Calculated properties

Ga4Al2PAs5 (P3m1) by PBE+D3(BJ) → theoretical smallest direct gap 0.843 eV
MgSiAs2 (P3m1) by PBEsol → lowest zone-center optical phonon frequency (negative if imaginary) 41.91 cm⁻¹
ordered W0.5Mo0.5S3 (P4/mmm) by r²SCAN → ΔHf -0.06 eV atom⁻¹
ZrGa8 (I4/mmm) by PBE → ΔHf -0.08 eV atom⁻¹
antifluorite Na2Se (Fm-3m), uniaxial ε_[001] = +2%, ε⊥ = 0 by PBE → mean nearest-neighbor separation 2.981 Å, shortest Se–X distance (X in the first shell) 2.981 Å, maximum first-shell bond length around selenium 2.981 Å
CsCl-type LaHg (Pm-3m) by r²SCAN → theoretical bandgap energy 0.00 eV
PTaC2 (P3m1) by PBE → ΔHf 0.42 eV atom⁻¹
Hf2SnGeO8 (Cmmm), under biaxial strain of +0.5% in the (001) plane by PBEsol → maximum first-shell bond length around tin 2.098 Å, εzz (z normal to the (001) plane) -0.311 %
ordered GaSb0.25As0.75 (P-43m) by MACE-MPA-0 (machine-learned potential) → V/N 25.1 A^3/atom
layered hexagonal ScN by LDA → GH 73.35 GPa, E_VRH 194.1 GPa, Hill-averaged Poisson ratio 0.323
MnAl4 (Im-3m), on the lattice of MnGa4 by PBE → theoretical bandgap energy 0.00 eV
Zn2NCl (P3m1), +3% biaxial strain in the (0001) plane, other dimensions held by SevenNet-0+D3(BJ) (machine-learned potential) (remark: without LO-TO splitting) → highest phonon wavenumber at q = 0 (without LO–TO splitting) 543 cm⁻¹
hcp Cu (P6_3/mmc) by WC → V/N 11.5 A^3/atom [observed: Cu (Fm-3m): volume = 11.50 Å³/atom (diffraction)]
MgZnO2 (Cm), +2.4% uniaxial strain along [010] by HSE06@PBE → theoretical bandgap energy 3.63 eV [observed: Mg0.5Zn0.5O (alloy): band gap = 4.5 eV (film)]
BaTaSbO6 (F-43m) by PBEsol (remark: doubtful) → direction-averaged hole mass mh (harmonic mean) 1.436 m_e
Au4PbSiP4 (Amm2) by PBEsol → ΔHf -0.04 eV atom⁻¹